Computed values

| formula | space group | system | lab value | method | remark | result |
|---|---|---|---|---|---|---|
| Pb2ScBiO6 | R-3, no. 148 | +1.5% strain applied along the [0001] axis | - | DFT-r2SCAN | - | volume 14.3 Å³ per atom |
| lithium aluminum diselenide (LiAlSe2) | I-42d, no. 122 | -2.4% strain applied along the [100] axis | - | TASK | - | mean electron mass 0.40 electron masses |
| Y5LiIn4 | P4/mmm | +2.4% uniaxial strain along [100] | - | DFT-HSE06 | - | density of states within about 0.2 eV of the Fermi level 0.453 states/eV per atom |
| Zr2AlC MAX phase | P63/mmc | - | density = 5.3 g/cm³ (theoretical density from lattice parameters), a = 3.323, c = 14.57 Å (powder XRD) | DFT-r2SCAN | - | density 5.286 g/cm³; mean distance to the nearest neighbour 2.486 Å; lattice constant a 3.319 Å; lattice constant c 14.58 Å; mean distance from the Al site to its 6 nearest neighbours 3.056 Å |
| Co4Pd3Pt2 | C2/m, no. 12 | - | - | DFT-PBEsol | - | mean distance from the Pt site to its 12 nearest neighbours 2.656 Å |
| Pt3C | P6322 | - | - | PET-OMat-S (machine-learned potential) | - | elastic constant C44 60.13 GPa; Poisson's ratio (Hill average) 0.424; longitudinal speed of sound in a polycrystal 3.956 km/s; transverse speed of sound in a polycrystal 1.440 km/s; elastic Debye temperature 203.6 K |
| Cu2TiSe2Te | Imm2, no. 44 | under biaxial strain of +3% in the (001) plane, other dimensions fixed | - | SevenNet-0 (machine-learned potential) | - | energy relative to the unstrained cell 10.73 meV/atom; mean in-plane stress, positive in tension 2.258 GPa |
| tantalum disulphide (TaS2) | R-3m, no. 166 | +1% strain applied along the [0001] axis | - | MS-PBEl | - | density of states within about 0.2 eV of the Fermi level 0.497 states/eV per atom |
| α-GeSe | Pnma | +3% biaxial strain in the (001) plane | unstrained GeSe (orthorhombic layered, Pnma): smallest direct gap = 1.21 eV (300 K, photoreflectance) | PBEsol0 | - | calculated smallest direct gap 2.143 eV |
| MoAu2 | P6/mmm, no. 191 | - | - | DFT (LDA) | - | net moment 0.00 μB per atom |
| CsTlZn2P2 | P-3m1 | - | - | DFT-PBEsol | - | bulk modulus 44 GPa |
| KLiCrO4 | I-4, no. 82 | -1% isotropic strain within the (001) plane | - | MGGAC | doubtful | mean electron mass 5.27 electron masses |
| Hg2GePbP4 | I-4, no. 82 | - | - | SevenNet-0 (machine-learned potential) | - | energy of formation 0.15 eV per atom |
| Ni2AgS4 | P2/m | at 6 GPa | - | PBEsol+DMFT | - | largest lasting moment of a d shell in the paramagnet 0.106 μB; largest instantaneous moment of a d shell 1.113 μB; mass enhancement of the quasiparticles 1.139 |
| ordered Mg0.25Cd0.5Hg0.25S | P3m1, no. 156 | - | - | PBE0 | - | calculated band gap 2.47 eV |
| Mg2ZnAl | Amm2, no. 38 | - | - | DFT-PBEsol | - | bulk modulus 54 GPa |
| MoTlCl6 | Fm-3m | - | - | LAK | - | net moment 0.12 μB per atom |
| ordered Ba0.5Ca1.5ZnNAs | Pm, no. 6 | - | - | HSEsol | - | calculated smallest direct gap 1.482 eV; median energy of the optical transitions 4.372 eV |
| UCdO4 | R-3m | +4.5% biaxial strain in the (0001) plane, other dimensions held | - | r²SCAN+SOC | - | hole mass (harmonic mean over directions) 2.092 m_e; energy relative to the unstrained cell 53.44 meV/atom; mean in-plane stress, positive in tension 13.20 GPa |
| H4PdO2I2 | Pmna, no. 53 | external pressure of 2.5 GPa | - | revM06 | - | calculated smallest direct gap 3.548 eV; median energy of the optical transitions 8.918 eV |
| ordered AgZnAl0.5Ga0.5S3 | P1, no. 1 | - | - | DFT-HSE06 | - | calculated smallest direct gap 2.194 eV; shear modulus (Hill average) 26.55 GPa; Young's modulus (Hill average) 70.49 GPa; Poisson's ratio (Hill average) 0.327; longitudinal speed of sound in a polycrystal 4.976 km/s; transverse speed of sound in a polycrystal 2.521 km/s |
| CdPb2SnTe3S | Pm, no. 6 | - | - | PET-MAD-S 1.6 (machine-learned potential) | - | energy of formation -0.47 eV per atom |
| orthorhombic inverse perovskite Sr3SiO | - | under +4.5% shear between [010] and [001] | unstrained Sr3SiO (Pnma): band gap = 0.84 eV (powder, diffuse reflectance) | DFT-PBEsol | - | calculated band gap 0.26 eV |
| Ti2W2C3 | R-3m, no. 166 | - | - | r²SCAN+D3(BJ) | - | volume 11.3 Å³ per atom |
| Co2B3 | P6_3/mmc, no. 194 | - | - | HSE03 | - | volume 7.8 Å³ per atom |
| caesium hexafluoroosmate(V) (CsOsF6) | R-3m, no. 166 | -0.5% strain applied along the [1-100] axis | - | DFT-r2SCAN | doubtful | hole mass (harmonic mean over directions) 8.180 m_e |
| Bi2Ge3O9 | P6_3/m, no. 176 | -1.2% isotropic strain within the (11-20) plane | unstrained Bi2Ge3O9 (P63/m): volume = 14.86 Å³/atom (diffraction) | rev-vdW-DF2 | - | volume 14.8 Å³ per atom |
| NbMoCr3C2 | Cm, no. 8 | +1% strain applied along the [001] axis | - | DFT-HSE06 | - | calculated band gap 0.00 eV |
| Mn2Pt5Co | P3m1, no. 156 | +1.5% isotropic strain within the (0001) plane | - | DFT-PBEsol | - | density of states within about 0.2 eV of the Fermi level 1.218 states/eV per atom; spin polarisation near the Fermi level 24.17 %; largest spin moment on one atom 3.609 μB; energy relative to the unstrained cell 6.521 meV/atom; mean in-plane stress, positive in tension 4.750 GPa |
| SnTi3C2Se2 | P3m1, no. 156 | - | - | DFT-r2SCAN | - | density of states within about 0.2 eV of the Fermi level 0.370 states/eV per atom |
| FePt5 | P4/mmm, no. 123 | - | - | BEEF-vdW | - | net moment 0.66 μB per atom |
| CeNiHg | P-62m, no. 189 | - | - | SevenNet-l3i5 (machine-learned potential) | - | lowest optical phonon at the zone centre (negative if imaginary) 57.52 cm⁻¹ |